DFT results

When Al4 S1 Se1 Te2 (R3m) is calculated with PET-OMAD-S+D3(BJ) (machine-learned potential) (remark: without LO-TO splitting), the highest zone-center phonon frequency is 448 cm⁻¹. We ran PBEsol on SrCuCd2F8 (Cmmm) and found that its volume is 15 Å³ per atom. When N4 Ru1 Ti2 Zr1 (P-6m2) is calculated with RPA@r2SCAN, the formation energy is -0.9 eV per atom. When S4 Sn3 Te2 (P3m1) (under biaxial strain of +2% in the (0001) plane) is calculated with r2SCAN+D3(BJ), the strain normal to the (0001) plane is -2.282 %. When Cl6 Cs1 Hg1 Tl1 (P312) is calculated with BLYP, the volume is 39 Å³ per atom. When S7 Sn4 Te1 (P3m1) is calculated with r2SCAN+rVV10 (remark: doubtful: it includes the strain energy of another functional's geometry), the formation energy is -0.5 eV per atom. When HfPtO4 (C2/m) is calculated with rev-vdW-DF2, the lowest optical phonon at the zone centre (negative if imaginary) is 60.94 cm⁻¹. When NbCu2 (P6/mmm) is calculated with r2SCAN, the formation energy is 0.0 eV per atom. We ran PBEsol on Ta6C (P-31m) and found that its density is 15.92 g/cm³, its mean distance to the nearest neighbour is 2.147 Å, its lattice constant a is 5.120 Å, its lattice constant c is 5.044 Å and its mean distance from the Ta site to its first shell of neighbours is 2.147 Å. We ran PBEsol on Be1 Cd4 Mg1 S6 (Cm) and found that its volume is 22 Å³ per atom. When B3 Ga1 N4 (Imm2) is calculated with HSE06@PBE, the calculated band gap is 3.0 eV. When germanium dioxide (C2/m) is calculated with HSE06, the lattice constant a is 11.13 Å, the lattice constant b is 15.62 Å, the lattice constant c is 9.387 Å, the density is 2.649 g/cm³, the mean distance to the nearest neighbour is 1.728 Å and the β of the conventional cell is 105.3 °. Experiment gives GeO2 (phase not stated) a density of 4.25 g/cm³. When Ga3 Rh4 Zr1 (R-3m) is calculated with LDA, the density of states within about 0.2 eV of the Fermi level is 0.581 states/eV per atom. When Mo1 Nb2 Re1 Se8 (P3m1) (fixed Nb2MoReS8 cell) is calculated with r2SCAN, the net magnetic moment is 0.2 μB per atom. When Hf3 S1 Se9 Zr2 (P3m1) is calculated with PET-OMat-S+D3(BJ) (machine-learned potential), the lowest optical phonon at the zone centre (negative if imaginary) is 16.23 cm⁻¹. We ran EAM (force field) on Ni1 Pt2 Ta1 (I4/mmm) (uniaxial strain ∥ [001]: +1%) (remark: doubtful: it relaxed to a cell whose proportions differ from the given one's by over 8%) and found that its volume is 14 Å³ per atom. We ran r2SCAN+D3(BJ) on C28H32CdO9 (C2) and found that its lattice constant a is 29.68 Å, its lattice constant b is 5.629 Å, its lattice constant c is 7.625 Å, its density is 1.635 g/cm³, its mean distance to the nearest neighbour is 1.146 Å and its β of the conventional cell is 94.83 °. Experiment gives it a = 28.998, b = 5.76, c = 8.162 Å (295 K, X-ray diffraction, on the paper's own axes). We ran SG4 on Co1 Mo1 Ti3 V3 (Fmm2) (remark: doubtful: it includes the strain energy of another functional's geometry) and found that its energy relative to the R-3 order is 7.000 meV/atom. We ran r2SCAN on Ca2Au2Cu3 (C2/m) (+2.4% uniaxial strain along [001], other dimensions held) and found that its mean distance to the nearest neighbour is 2.694 Å, its shortest distance from Cu to its first shell of neighbours is 2.532 Å and its longest distance from Cu to its first shell of neighbours is 3.192 Å. We ran HSE06 on O1 Sc3 (P63/mcm) and found that its elastic constant C33 is 211.2 GPa, its elastic constant C44 is 61.27 GPa, its Poisson's ratio (Hill average) is 0.231, its longitudinal speed of sound in a polycrystal is 6.938 km/s, its transverse speed of sound in a polycrystal is 4.105 km/s and its elastic Debye temperature is 513.8 K. We ran r2SCAN on YTaGe (P4/nmm) and found that its volume is 21 Å³ per atom. We ran MACE-MPA-0 (machine-learned potential) on Al4 Co5 (I4/mmm) (remark: without LO-TO splitting) and found that its highest zone-center phonon frequency is 399 cm⁻¹. When As1 Cr1 Pt6 (P4/mmm) is calculated with PET-OMat-S (machine-learned potential), the elastic constant C44 is 31.28 GPa, the Poisson's ratio (Hill average) is 0.398, the longitudinal speed of sound in a polycrystal is 3.548 km/s, the transverse speed of sound in a polycrystal is 1.461 km/s and the elastic Debye temperature is 197.4 K. When TiGe2O6 (P-31m) is calculated with r2SCAN, the bulk modulus is 246 GPa. When Cl2 O1 (I41/amd) (at 2 GPa) is calculated with HSE06+D3, the volume is 21 Å³ per atom. We ran PBEsol+DMFT on titanium diselenide (P63mc) ((0001)-plane biaxial strain: -3%, cell clamped out of plane) and found that its largest lasting moment of a d shell in the paramagnet is 0.060 μB, its largest instantaneous moment of a d shell is 1.491 μB and its mass enhancement of the quasiparticles is 1.105. We ran HSE06+D3(BJ) on C6H12CuN2O8 (P-1) and found that its largest spin moment on one atom is 0.762 μB. When Au4 V1 (C2/m) (shear strain of +3.6% between the [010] and [100] directions) is calculated with HSE06, the net magnetic moment is 0.0 μB per atom. Experimentally, unstrained Au4 V1 (I4/m) has a saturation moment per atom of 0.2 μB (0 K, approximate value, ordered alloy). When Co6 Cr1 V1 (P-6m2) is calculated with PBEsol+SOC, the density of states within about 0.2 eV of the Fermi level is 0.985 states/eV per atom. When Cr1 Pt4 (I4/m) is calculated with r2SCAN (remark: not the ground state), the net magnetic moment is 0.6 μB per atom. When SrCa4Ag5 (P4/mmm) is calculated with PBEsol, the lowest optical phonon at the zone centre (negative if imaginary) is 35.32 cm⁻¹. We ran PET-OMAD-S (machine-learned potential) on Ag2 Pt6 Zn1 (Fmmm) (under biaxial strain of +1.2% in the (001) plane) and found that its energy relative to the unstrained cell is 3.290 meV/atom and its mean in-plane stress, positive in tension is 2.767 GPa.